Simulation summary

r2SCAN predicts that trigonal PtCaSbO6 (P-31c, trigonal) has a rms displacement at 298 K (O, c) of 0.093 Å and a rms displacement at 298 K (O, perpendicular to c) of 0.083 Å.
r2SCAN+rVV10 gives monoclinic VMn2S6 (C2/m, monoclinic) a volume of 18.2 Å³/atom.
r2SCAN+U gives monoclinic Nb2CoMg2O8 (C2/c, monoclinic) a mean on site force constant (Mg) of 182 N/m, a mean on site force constant (Co) of 151 N/m, a mean on site force constant (Nb) of 540 N/m and a mean on site force constant (O) of 222 N/m.
r2SCAN+rVV10 and r2SCAN gives chalcopyrite lithium aluminum telluride a largest longitudinal e of 0.07 C/m², a largest longitudinal d of 2.0 pC/N, a largest shear d of 5.8 pC/N, a size of hydrostatic d of 0.0 pC/N, a largest longitudinal g of 30.0 mV m/N and a largest thickness coupling k2 of 0.1 %.
HSE06+SOC gives conduction electrons in tetragonal GaInAg2Te4 (I-42m, tetragonal) a Seebeck coefficient at 300 K (doping 1e+18 per cm³) of -173 μV/K, a Seebeck coefficient at 300 K (doping 1e+19 per cm³) of -73 μV/K and a Seebeck coefficient at 300 K (doping 1e+20 per cm³) of -52 μV/K.
r2SCAN predicts that cubic Bi6Sr4O19 (I23, cubic) has a vibrational free energy (50 K) of 56 meV/atom, a vibrational free energy (100 K) of 54 meV/atom, a vibrational free energy (200 K) of 41 meV/atom, a vibrational free energy (298 K) of 20 meV/atom, a vibrational free energy (600 K) of -82 meV/atom and a vibrational free energy (1000 K) of -274 meV/atom.
r2SCAN+SOC gives hole transport in monoclinic InGeS3 (C2/m, monoclinic) (remark: The undoped crystal's own electrons and holes change the coefficient by 10 μV/K or more up to 10¹⁹ per cm³ at 900 K, and the second set's often at heavier doping and lower temperature too. Those values hang on the gap, and on giving electrons and holes the same relaxation time. r2SCAN usually makes a gap too narrow. HSE06 gives these bands a gap of 1.41 eV) a highest power factor over relaxation time (300 K) of 12 ×10¹⁰ W/(m K² s), a highest power factor over relaxation time (600 K) of 20 ×10¹⁰ W/(m K² s) and a highest power factor over relaxation time (900 K) of 24 ×10¹⁰ W/(m K² s).
r2SCAN and PBEsol+U gives NH4MnAs3S6 (R3) a static permittivity of 11.1.
HSE06+SOC gives hole transport in orthorhombic Bi2BaO5 (Cmcm, orthorhombic) a Seebeck coefficient at 900 K (doping 1e+18 per cm³) of -8 μV/K, a Seebeck coefficient at 900 K (doping 1e+19 per cm³) of -3 μV/K, a Seebeck coefficient at 900 K (doping 1e+20 per cm³) of 44 μV/K and a Seebeck coefficient at 900 K (doping 1e+21 per cm³) of 106 μV/K.
r2SCAN+rVV10 gives orthorhombic AlLa3S6 (Cmc2_1, orthorhombic) an energy of formation of -2.23 eV/atom.
r2SCAN gives triclinic Ba3Te4O11 (P-1, triclinic) (T = 300 K) a frequency below which heat is carried (50%) of 26 cm-1 and a frequency below which heat is carried (90%) of 135 cm-1.
r2SCAN predicts that orthorhombic Ti6Ge5 (Ibam, orthorhombic) has a resistivity rise at 300 K of 0.37 % per K, a resistivity at 77 K of 23 μΩ cm, a resistivity of 8nm wire along best of three axes at 300 K of 98 μΩ cm, a current weighted mean free path at 300 K of 1.5 nm, a Drude lifetime at 300 K of 6.7 fs and an electronic thermal conductivity by Wiedemann Franz at 300 K of 4.2 W/(m K).
HSE06+SOC predicts that hole transport in olivine-type magnesium thioaluminate has a Seebeck coefficient at 300 K (doping 1e+18 per cm³) of 667 μV/K, a Seebeck coefficient at 300 K (doping 1e+19 per cm³) of 469 μV/K, a Seebeck coefficient at 300 K (doping 1e+20 per cm³) of 274 μV/K and a Seebeck coefficient at 300 K (doping 1e+21 per cm³) of 105 μV/K.
In the lab, Na4SiO4 (P-1) shows a volume of 12.71 Å³/atom (diffraction). r2SCAN predicts that triclinic sodium orthosilicate (P-1, triclinic) has a volume of 12.6 Å³/atom.
r2SCAN+SOC predicts that conduction electrons in monoclinic barium bromate (C2/c, monoclinic) has a Seebeck coefficient at 900 K (doping 1e+18 per cm³) of -751 μV/K, a Seebeck coefficient at 900 K (doping 1e+19 per cm³) of -553 μV/K, a Seebeck coefficient at 900 K (doping 1e+20 per cm³) of -354 μV/K and a Seebeck coefficient at 900 K (doping 1e+21 per cm³) of -157 μV/K.
r2SCAN gives orthorhombic In2Mg5 (Ibam, orthorhombic) a plasma energy (a) of 5.2 eV, a plasma energy (b) of 5.6 eV and a plasma energy (c) of 5.1 eV.
Measurements on NaB(OH)4 (P-1) find a refractive index of 1.439 (at 589 nm, least principal value) and a refractive index of 1.473 (at 589 nm, middle principal value). r2SCAN gives NaB(OH)4 (P212121) a refractive indices for light polarised (along a) of 1.495, a refractive indices for light polarised (along b) of 1.523 and a refractive indices for light polarised (along c) of 1.512.
r2SCAN predicts that zeta-Ti4N3 has a percent change of axes for 1 percent of volume (a) of 0.33 and a percent change of axes for 1 percent of volume (c) of 0.34.
r2SCAN and PBEsol+U gives InMo4S8 (F-43m) a static permittivity of 11.6.
r2SCAN gives ZrSiO4 (I41/amd) a rms displacement at 298 K (Zr, c) of 0.050 Å, a rms displacement at 298 K (Zr, perpendicular to c) of 0.053 Å, a rms displacement at 298 K (Si, c) of 0.047 Å, a rms displacement at 298 K (Si, perpendicular to c) of 0.057 Å, a rms displacement at 298 K (O, c) of 0.064 Å and a rms displacement at 298 K (O, perpendicular to c) of 0.078 Å.
r2SCAN+SOC gives holes in BaSrPdO3 (C2/m) (remark: The undoped crystal's own electrons and holes change the coefficient by 10 μV/K or more up to 10¹⁹ per cm³ at 600 K and up to 10²⁰ at 900 K, and the second set's often at heavier doping and lower temperature too. Those values, of which some even have their sign reversed, hang on the gap, and on giving electrons and holes the same relaxation time. r2SCAN usually makes a gap too narrow. HSE06 gives these bands a gap of 2.01 eV) a Seebeck coefficient at 900 K (doping 1e+18 per cm³) of -264 μV/K, a Seebeck coefficient at 900 K (doping 1e+19 per cm³) of -198 μV/K, a Seebeck coefficient at 900 K (doping 1e+20 per cm³) of 282 μV/K and a Seebeck coefficient at 900 K (doping 1e+21 per cm³) of 214 μV/K.
r2SCAN and r2SCAN+rVV10 predicts that monoclinic Bi2WO10Te2 (C2/c, monoclinic) has a highest polar longitudinal frequency of 899 cm-1.
r2SCAN gives Li2MoO3(TeO3) (P21/c) a mean on site force constant (Li) of 53 N/m, a mean on site force constant (Mo) of 811 N/m, a mean on site force constant (Te) of 452 N/m and a mean on site force constant (O) of 240 N/m.
HSE06+SOC gives conduction electrons in scheelite-type hafnium silicate (I4_1/a, tetragonal) a Seebeck coefficient at 300 K (doping 1e+18 per cm³) of -783 μV/K, a Seebeck coefficient at 300 K (doping 1e+19 per cm³) of -584 μV/K, a Seebeck coefficient at 300 K (doping 1e+20 per cm³) of -386 μV/K and a Seebeck coefficient at 300 K (doping 1e+21 per cm³) of -186 μV/K.
r2SCAN gives tetragonal PdNa2H4 (I4/mmm, tetragonal) a rms displacement at 298 K (Na, c) of 0.141 Å, a rms displacement at 298 K (Na, perpendicular to c) of 0.154 Å, a rms displacement at 298 K (Pd, c) of 0.121 Å, a rms displacement at 298 K (Pd, perpendicular to c) of 0.121 Å, a rms displacement at 298 K (H, c) of 0.226 Å and a rms displacement at 298 K (H, perpendicular to c) of 0.177 Å.
HSE06+SOC gives hole transport in triclinic Be2(BO3)(OH)·H2O (P1, triclinic) a Seebeck coefficient at 300 K (doping 1e+18 per cm³) of 740 μV/K, a Seebeck coefficient at 300 K (doping 1e+19 per cm³) of 542 μV/K, a Seebeck coefficient at 300 K (doping 1e+20 per cm³) of 348 μV/K and a Seebeck coefficient at 300 K (doping 1e+21 per cm³) of 179 μV/K.
HSE06+SOC gives electrons in CdO (P63mc) a Seebeck coefficient at 300 K (doping 1e+18 per cm³) of -260 μV/K, a Seebeck coefficient at 300 K (doping 1e+19 per cm³) of -100 μV/K and a Seebeck coefficient at 300 K (doping 1e+20 per cm³) of -27 μV/K.
HSE06 gives monoclinic HfTl2Se3 (P2_1/m, monoclinic) an electronic permittivity of 8.88, a refractive index of 2.98, a birefringence of 0.113, a reflectance below the gap of 0.247 and an electronic polarisability of 28.8 Å³ per formula unit.
HSE06+SOC predicts that hole transport in hexagonal ZrSrSi3O9 (P-6c2, hexagonal) has a highest power factor over relaxation time (300 K) of 13 ×10¹⁰ W/(m K² s), a highest power factor over relaxation time (600 K) of 24 ×10¹⁰ W/(m K² s) and a highest power factor over relaxation time (900 K) of 28 ×10¹⁰ W/(m K² s).
r2SCAN predicts that cubic MnCo2Se4 (Fd-3m, cubic) has a rms displacement along one axis at 0 K (Co) of 0.038 Å, a rms displacement along one axis at 0 K (Mn) of 0.045 Å and a rms displacement along one axis at 0 K (Se) of 0.039 Å.
r2SCAN+rVV10 predicts that monoclinic C2H2N8O3Pb (C2/c, monoclinic) has a rms displacement along one axis at 298 K (Pb) of 0.116 Å, a rms displacement along one axis at 298 K (C) of 0.103 Å, a rms displacement along one axis at 298 K (O) of 0.137 Å, a rms displacement along one axis at 298 K (N) of 0.117 Å and a rms displacement along one axis at 298 K (H) of 0.187 Å.
r2SCAN gives cubic magnesium iron hydride (Fm-3m, cubic) a mean static permittivity of 16.3, a mean polar phonon of 52 meV and a mean phonon of 106 meV.